CdZnSeTe in P3m1, No. 156 by GGA-PBE -> calculated direct gap Eg,dir 0.653 eV
GaAl₅P₆ in Cm, No. 8 by GGA-PBE -> calculated direct gap Eg,dir 2.013 eV
CoPd₃Cu₂Sn₆ in P3̄m1, No. 164, uniaxially strained by -3% along [0001], zero transverse strain by GGA-PBEsol -> strain-induced change in total energy 10.31 meV atom⁻¹, tension-positive uniaxial stress -6.469 GPa
SrTiO3 in P4mm, -0.8% biaxial strain in the (001) plane by GGA-PBEsol -> cell volume per atom 11.7 Å³/atom [experiment: unstrained SrTiO3 (Pm-3m): volume = 11.91 Å³/atom (diffraction)]
Ca3LaGe8 in P-4m2, +1% biaxial strain in the (100) plane by r²SCAN -> near-Fermi-level density of states (DOS, window half-width ≈ 0.4 eV) 0.293 states/eV per atom, strain-induced change in total energy 0.476 meV atom⁻¹, ⟨σ∥⟩ (tension positive) 0.479 GPa
wurtzite InN in P6₃mc, No. 186, under biaxial strain of +0.75% in the (0001) plane by GGA-PBEsol -> cell volume per atom 15.6 Å³/atom [experiment: unstrained InN (P63mc): volume = 15.39 Å³/atom (diffraction)]
MoS₂, free-standing 2D crystal by PBE+SOC -> conduction band minimum below the vacuum level 4.32 eV
Cd₃Al₂Sn₃C₂ in P6̄m2, No. 187, pressure: 3 GPa by r²SCAN -> lattice constant a 3.897 Å, c lattice constant 15.67 Å, ρ_calc 6.215 g/cm3, avg. NN distance rNN 2.368 Å, avg. 1NN shell distance (Sn site) 2.224 Å
Rb₃BrI₂ in P3̄m1, No. 164 by GGA-PBE -> directionally averaged hole effective mass (harmonic mean) 1.516 m_0, GH 5.27 GPa, E_Hill 13.46 GPa, C11 16.64 GPa, C12 5.78 GPa
PbMg₃Se₂Te₂ in Cm, No. 8, at the lattice parameters of PbCd₃Se₂Te₂ by HSE06@PBE -> calculated energy gap 2.28 eV
stishovite (SiO2) in P42/mnm by GGA-PBEsol -> cell volume per atom 7.8 Å³/atom [experiment: volume = 7.77 Å³/atom (diffraction)]
FeNi₅ in P3̄m1, No. 164, pressure: 8 GPa by GGA-PBE -> cell volume per atom 10.6 Å³/atom
Ga₃InO₆ in Cm, No. 8 by MACE-MPA-0 (machine-learned potential) -> cell volume per atom 12.2 Å³/atom
Na2GeS3 in Cmc21, on the lattice of Ag2GeS3 by PBE0@PBE -> calculated direct gap Eg,dir 4.151 eV
HfSnO₄ in P3̄m1, No. 164 by HSE06@PBE -> calculated direct gap Eg,dir 3.806 eV
SbSe₃ in P4/mmm, No. 123 by PET-OMAD-S (machine-learned potential) -> C44 11.57 GPa, Poisson's ratio (Voigt–Reuss–Hill average) 0.358, isotropic aggregate VP 4.081 km/s, vt (polycrystal) 1.918 km/s, elastic-constant Debye temperature TD 224.4 K